DFT results

[rVV10] BP (P-6m2, no. 187), -2% uniaxial strain along [1-100]: volume = 16 Å³/atom; vs experiment: unstrained BP (F-43m): volume 11.68 Å³/atom (diffraction)
[r2SCAN+D3(BJ)-ATM] MgY3Si2 (P4/mmm): volume = 23 Å³/atom